First-principles data

Crystal  Symmetry  Theory  Volume [Å³ per atom]  measured
C4HfNb2V  I4/mmm, #139  PBEsol  11  -
PtTe  P63/mmc, #194  PET-MAD-S 1.6 (machine-learned potential)  22  volume = 19.93 Å³/atom (diffraction)
Cu2Ga4P2SSe3  C2, #5  PBEsol  20  -
Cd4HgS2Te3  Cm, #8  r2SCAN  31  -